Computed values

We ran r²SCAN on Co2Al2Si [P-3m1, trigonal] and found that its resistivity × mean free path (ρλ) is 9.9 10⁻¹⁶ Ω m², its product of bulk resistivity and mean free path along the most favourable axis is 8.6 10⁻¹⁶ Ω m², its ρ0λ along the worst transport axis is 14.2 10⁻¹⁶ Ω m² and its majority-minus-minority spin polarisation of the current is 0.00 %. When InAl4Sb5 [Imm2, orthorhombic] is calculated with r2SCAN+rVV10, the D_calc is 4.57 g/cc, the E_compound − E_competing phases is 3 meV atom⁻¹ and the cohesive energy is 3.39 eV atom⁻¹. When Ti3Sb [Pm-3n] is calculated with r²SCAN, the D_calc is 6.17 g/cc, the cohesive energy is 4.59 eV atom⁻¹ and the density of states at the Fermi level is 0.636 per eV per atom. When ZnInGaO4 [R3m, rhombohedral] is calculated with HSE, the formation energy per atom is -1.73 eV atom⁻¹. We ran strained cells' levels (r2SCAN, without spin-orbit coupling) on Mg2NbN3 [C2/c, monoclinic] and found that its hole deformation potential Ξh is 2.4 eV. We ran r2SCAN+rVV10 on NbO(AsO4) [P4/n, tetragonal] and found that its rigidity modulus is 58 GPa and its modulus of elasticity in tension is 135 GPa. When SrMgAg2 [Pnma] is calculated with r²SCAN, the D_calc is 5.34 g/cc, the E_compound − E_competing phases is 34 meV atom⁻¹, the cohesive energy is 2.53 eV atom⁻¹ and the density of states at the Fermi level is 0.43 per eV per atom. When half-Heusler NbCoSb [F-43m, cubic] is calculated with r²SCAN, the maximum on-site magnetic moment is 0.63 μB, the μ_0M_s is 0.22 T, the modulus of the electron spin polarization P(EF) is 92 % and the ferromagnetic stabilization energy relative to the lowest competing magnetic order is 22 meV per magnetic atom. When chalcopyrite AgAlTe2 is calculated with Boltzmann equation in r2SCAN+rVV10, the max-to-min anisotropy ratio of the phonon thermal conductivity at 300 K from r²SCAN BTE calculations is 1.11, the smallest eigenvalue of the κL tensor at 300 K (r2SCAN-BTE) is 1.43 W/m-K, the mean relative phonon linewidth at 300 K (dispersion-corrected r2SCAN) is 2.7 % and the r2SCAN BTE lattice thermal conductivity at 300 K, averaged over x, y and z is 1.53 W/m-K. We ran r²SCAN on BiSc3Te2 [Immm] and found that its D_calc is 6.37 g/cc, its E_compound − E_competing phases is 53 meV atom⁻¹, its cohesive energy is 4.29 eV atom⁻¹ and its density of states at the Fermi level is 0.64 per eV per atom. When PrNi2B2C [I4/mmm, tetragonal] is calculated with r²SCAN (remark: 4f levels left out), the calculated energy gap is 0.00 eV. Experiment gives it a band gap of 0 eV (metallic, no gap). When Ba2AgInO4 [P4/mbm, tetragonal] is calculated with r²SCAN, the D_calc is 6.28 g/cc, the E_compound − E_competing phases is 14 meV atom⁻¹ and the cohesive energy is 4.65 eV atom⁻¹. When 2H-SnS2 [P-3m1] is calculated with HSE, the calculated direct gap Eg^dir is 2.74 eV. When it is measured, the smallest direct gap is 2.88 eV (CdI2 type (C6), direct transition, optical absorption). When In3Sn10Bi3(30-31) surface [P-62m, hexagonal] is calculated with r2SCAN+rVV10 (remark: perhaps lowered by a distortion), the surface energy σ is 0.39 J/m2. When Li2SrAl2Ge2 [R-3m] is calculated with r²SCAN, the net magnetic moment μ is 0.00 μB per atom. We ran r2SCAN+rVV10 on MoSe2 [R3m, rhombohedral] and found that its lattice thermal conductivity along the a axis at 300 K from the Boltzmann transport equation with r2SCAN is 49.71 W/m-K, its phonon thermal conductivity along b at 300 K from r²SCAN Boltzmann transport calculations is 49.71 W/m-K, its c-axis κ_lat at 300 K from first-principles Boltzmann transport (r²SCAN) is 2.53 W/m-K, its mean free path above which phonons carry half of the heat at 300 K (Boltzmann transport, r²SCAN) is 122.9 nm, its mean κ_lat at 300 K with no phonon–isotope scattering (r2SCAN phonon BTE) is 37.22 W/m-K and its r2SCAN BTE 4ph share of heat-carrying phonon scattering at T = 300 K is 1.9 %. In experiments on MoSe2 (P63/mmc), the thermal conductivity is 35 W/(m K) (in the basal plane, 295 K, time-domain thermoreflectance) and the thermal conductivity is 2.5 W/(m K) (along c, 295 K, time-domain thermoreflectance).